DFT results

| crystal | symmetry | case | functional | remark | calculated band gap [eV] | measured |
|---|---|---|---|---|---|---|
| Cd5ZnS5Se | P3m1, No. 156 | - | DD-RSH-CAM | - | 2.75 | - |
| TaIrGe | P-62m, No. 189 | - | DFT-HSE06 | - | 0.00 | TaIrGe (cubic half-Heusler (LiAlSi-type), F-43m): band gap 1.64 eV (ceramic, 300 K, UV-vis diffuse reflectance) |
| theta-Al2O3 | C2/m | - | DFT-PBEsol | - | 4.54 | band gap 7.4 eV (θ) |
| GaTaO4 | F-43m, No. 216 | - | r2SCAN+D3(BJ)-ATM | - | 5.44 | GaTaO4 (P2/c): band gap 4.61 eV (powder, diffuse reflectance) |
| Ba2IrO4 | I4/mmm, No. 139 | biaxially strained by +0.5% in the (110) plane | SG4 | - | 0.00 | Ba2IrO4 (I4/mmm): band gap 0.11 eV (film, 295 K, optical absorption edge) |
| ZnGa2GeN4 | Pmm2, No. 25 | at the lattice parameters of ZnGa2SnN4 | rVV10 | doubtful: the gap is so narrow that the bands may be crossed or inverted | 0.05 | unstrained ZnGa2GeN4 (alloy, P63mc): band gap 3.02 eV |
| InAuNiSn | P3m1, No. 156 | biaxially strained by +0.75% in the (11-20) plane | DFT-HSE06 | - | 0.00 | - |
| HfHgS2 | P3m1 | - | M06-2X | - | 2.18 | - |
| Li3Tl | Fm-3m | +1% biaxial strain in the (111) plane | DFT-HSE06 | - | 0.00 | - |
| Hg3Zn5S5Se3 | P3m1 | -1.2% biaxial strain in the (0001) plane | DFT-PBEsol | - | 0.00 | - |
| Cs2K2OCl2 | I4/mmm | - | DFT-r2SCAN | - | 1.66 | - |
| SnBi2S2Te2 | R3m, No. 160 | - | DFT (LDA) | doubtful: the gap is so narrow that the bands may be crossed or inverted | 0.05 | - |